Computed values

crystal	symmetry	system	theory	remark	result	expt.
Cs$_{2}$Ni$_{4}$Se$_{3}$S	Amm2	-	SevenNet-l3i5 (machine-learned potential)	doubtful: it relaxed to a cell whose proportions differ from the given one's by over 8%	E$_{f}$ -0.58 eV/atom	-
In$_{2}$Al$_{2}$PSb$_{3}$	R3m	-	GAM	-	E$_{f}$ 0.17 eV/atom	-
Sb$_{4}$Te$_{4}$SeS$_{3}$	P1	-	HSE06	doubtful: the cells may differ in a second way, such as a distortion that only some of them made, so their differences needn't come from the stated change	formation energy referenced to the C2/m phases of SbTeSe and SbTeS -11.04 meV per atom	-
Mn$_{3}$ZnS$_{2}$Te$_{2}$	R3m	-	N12	not the ground state	net spin moment 1.81 μB per atom	-
KCu$_{3}$SSe	P3m1	-	r2SCAN	-	E$_{f}$ -0.56 eV/atom	-
wurtzite CdTe	P63mc	+0.75% biaxial strain in the (11-20) plane	PBEsol	-	strain energy per atom 0.726 meV per atom; average of the two in-plane principal stresses (tension taken as positive) 0.466 GPa	-
Al5As4Sb	I-4	-1.6% uniaxial strain along [001]	PET-MAD-S 1.6 (machine-learned potential)	-	mean atomic volume 24.0 Å3/atom	-
Cd$_{2}$HgZnTe$_{4}$	P-4m2	-	Stillinger-Weber (force field)	-	wavenumber of the lowest-lying optical phonon at the Brillouin zone centre (negative if imaginary) 42.36 cm^-1	-
Na$_{2}$PbHgCl$_{6}$	R3	-1.5% uniaxial strain along [1-100]	MACE-MPA-0 (machine-learned potential)	-	mean atomic volume 28.1 Å3/atom	-
PbSnS$_{2}$	R-3m	-	PET-OMat-S (machine-learned potential)	-	E$_{f}$ -0.49 eV/atom	-
L10 NiFe	-	-	PBEsol	-	mean atomic volume 10.8 Å3/atom	volume = 11.49 Å³/atom (diffraction)
AuIn	P6$_{3}$/mmc	-	HSEsol+SOC	-	calculated bandgap energy 0.00 eV	AuIn (phase not stated): band gap = 0 eV (a metal, no gap)
Mg$_{6}$Al$_{2}$N	Fm-3m	-	rev-vdW-DF2	-	mean atomic volume 18.1 Å3/atom	-
KYLuF$_{7}$	Amm2	-	HSE12	-	calculated E$_{g}$ (direct) 9.244 eV	-
HfPtAl	P6$_{3}$/mmc	-	SevenNet-0 (machine-learned potential)	-	mean atomic volume 17.2 Å3/atom	-
SrMgZnAl	F-43m	at 1.5 GPa	WC	without LO-TO splitting	highest phonon wavenumber at q = 0 (without LO–TO splitting) 240 cm^-1	-
Hf$_{2}$Co	I4/mcm	-	PBEsol	-	wavenumber of the lowest-lying optical phonon at the Brillouin zone centre (negative if imaginary) 72.29 cm^-1	-
CaTaNO₂	I4/mcm, no. 140	-	WC	-	calculated bandgap energy 1.12 eV	CaTaNO2 (Pnma): optical gap = 2.4 eV (powder, diffuse reflectance onset)
LuAsSSe$_{3}$	P1	-	PBEsol	-	wavenumber of the lowest-lying optical phonon at the Brillouin zone centre (negative if imaginary) 55.44 cm^-1	-
TiTaCu$_{2}$Ge$_{4}$	P4mm	-	r²SCAN-L	-	density of states within about 0.2 eV of the Fermi energy 0.200 states/eV per atom	-
Mg$_{2}$ScPd$_{3}$	P4/mmm	+3% uniaxial strain along [110], other dimensions held	rev-vdW-DF2	-	density of states within about 0.2 eV of the Fermi energy 0.473 states/eV per atom; strain energy per atom 7.914 meV per atom; axial stress under uniaxial loading (tensile positive) 4.758 GPa	-
V$_{6}$Mo	R-3	+3% biaxial strain in the (0001) plane	r2SCAN	-	density of states within about 0.2 eV of the Fermi energy 1.405 states/eV per atom; strain energy per atom 11.08 meV per atom; average of the two in-plane principal stresses (tension taken as positive) 3.916 GPa	-
Sc$_{4}$Ag$_{4}$AlIn$_{3}$	Imm2	-	PET-OMat-S (machine-learned potential)	-	arithmetic mean of the Voigt and Reuss shear moduli 35.71 GPa; E$_{Hill}$ 92.24 GPa; highest Gamma-point phonon wavenumber of the calculated cell 263.6 cm^-1; formation energy referenced to the P-6m2 phases of ScAgIn and ScAgAl 3.807 meV per atom; Voigt-Reuss-Hill Poisson ratio ν$_{VRH}$ 0.292; v$_{L}$ (polycrystal) 4.298 km s⁻¹	-
YRh$_{2}$NiB	P4/mmm	-	PET-OMat-S (machine-learned potential)	-	wavenumber of the lowest-lying optical phonon at the Brillouin zone centre (negative if imaginary) 101.8 cm^-1	-